Computed values

Task: estimate the MS2 result for a two-dimensional structure of PtSSe (+1.6% biaxial strain in its plane).
Answer: calculated smallest valence-to-conduction band gap at the same k-point 1.811 eV

Task: estimate the PET-OMat-S (machine-learned potential) result for monoclinic GeSi2 (space group Cm, No. 8) (+0.8% uniaxial strain along [010]).
Answer: strain energy 0.544 meV per atom and axial stress under uniaxial loading (tensile positive) 0.940 GPa

Q: What does SevenNet-l3i5+D3(BJ) (machine-learned potential) give for tetragonal Gd2O2Te (space group I4/mmm, No. 139)?
A: The average volume per atom is 19.3 Å3/atom.
In experiments on it, the volume is 19.67 Å³/atom (diffraction).

Task: estimate the GW (G0W0@PBE) result for tetragonal O4TaY (space group P-4m2, No. 115) (at 8 GPa).
Answer: calculated bandgap energy 3.66 eV
In the lab, O4TaY (phase not stated) at ambient pressure shows an optical gap of 5.2 eV (luminescence excitation spectrum).

Task: estimate the PBEsol result for tetragonal HfO2 (space group P4_2/mnm, No. 136) (on the lattice of IrO2).
Answer: calculated smallest valence-to-conduction band gap at the same k-point 4.364 eV
Measurements on unstrained HfO2 (phase not stated) find a smallest direct gap of 5.9 eV.

Q: What does r2SCAN give for tetragonal O4SiW (space group I-4m2, No. 119) (remark: doubtful: it includes the strain energy of another functional's geometry)?
A: The formation enthalpy is -2.11 eV/atom.

Q: What does PBEsol give for MgS (space group P63mc) (+1.5% biaxial strain in the (0001) plane)?
A: The average volume per atom is 22.9 Å3/atom.
Experiment gives unstrained MgS (Fm-3m) a volume of 17.61 Å³/atom (diffraction).

Task: estimate the r2SCAN+rVV10 result for hexagonal HfOTe (space group P-6m2, No. 187) (on the lattice of PtOTe) (remark: doubtful: a control may not isolate what it is meant to, or may not be quite as described).
Answer: average distance from each atom to its closest neighbor 2.404 Å and mean bond length between the Hf site and its 6 nearest neighbours 2.555 Å

Q: What does PBE give for InAlN2 (space group P3m1)?
A: The θD^el is 528.6 K.

Task: estimate the PBE+SOC result for orthorhombic Ag2CuSn (space group Pmm2, No. 25) (remark: doubtful: it includes the strain energy of another functional's geometry).
Answer: formation enthalpy 0.06 eV/atom

Task: estimate the PBE+U result for orthorhombic Ag2F7InV (space group Imma, No. 74).
Answer: formation enthalpy -2.31 eV/atom

Q: What does PBE+D3(BJ) give for SbScSeTe2 (space group R3m)?
A: The crystallographic density Dx is 5.997 g/cm^3, the average distance from each atom to its closest neighbor is 2.861 Å, the cell length a is 4.056 Å, the unit cell dimension c is 29.20 Å and the mean bond length between the Sc site and its 6 nearest neighbours is 2.829 Å.

Q: What does HSE06@PBE give for CdAl2HfO6 (space group P-3m1) (+1.5% biaxial strain in the (0001) plane)?
A: The calculated smallest valence-to-conduction band gap at the same k-point is 3.404 eV.

Task: estimate the MACE-MPA-0 (machine-learned potential) result for monoclinic Co7Cu (space group C2/m, No. 12) (+1% uniaxial strain along [001], other dimensions held).
Answer: strain energy 0.909 meV per atom and axial stress under uniaxial loading (tensile positive) 2.615 GPa

Task: estimate the PBE result for H-LaBO3 (space group P21/m) (+2% uniaxial strain along [001]).
Answer: maximum first-shell bond length around oxygen 1.385 Å and strain averaged over the two transverse directions -0.454 %

Q: What does PBE give for TiW2NbO8 (space group P2/m) (remark: doubtful: it includes the strain energy of another functional's geometry)?
A: The formation enthalpy is -2.30 eV/atom.

Q: What does HSE06@PBE give for monoclinic AgAlSSe (space group Cc, No. 9) (+1.5% biaxial strain in the (010) plane)?
A: The calculated smallest valence-to-conduction band gap at the same k-point is 2.463 eV.

Q: What does WC give for trigonal GaO4Sb (space group P3_121, No. 152)?
A: The calculated bandgap energy is 2.16 eV.

Q: What does mBJ give for alpha-AgS2Sb (space group C2/c, No. 15)?
A: The effective mass of electrons is 0.75 m_0.

Task: estimate the PBEsol+D3 result for orthorhombic AuClILi (space group Pmm2, No. 25).
Answer: effective mass of electrons 0.25 m_0

Task: estimate the PBE result for tetragonal MgO4SnZn2 (space group P-42m, No. 111) (at 8 GPa).
Answer: average volume per atom 13.1 Å3/atom

Task: estimate the PBE result for monoclinic Bi2LiO7Sc (space group C2, No. 5) (remark: doubtful).
Answer: hole conductivity effective mass (directional harmonic mean) 2.368 m_0

Q: What does MEAM (force field) give for CsCl-type AlFe (at 7.5 GPa)?
A: The average volume per atom is 11.8 Å3/atom.
Experiment gives AlFe (Pm-3m) at ambient pressure a volume of 12.32 Å³/atom (diffraction).

Task: estimate the r2SCAN+D3(BJ) result for trigonal Al2Ga6Se7Te (space group P3m1, No. 156).
Answer: hole conductivity effective mass (directional harmonic mean) 0.282 m_0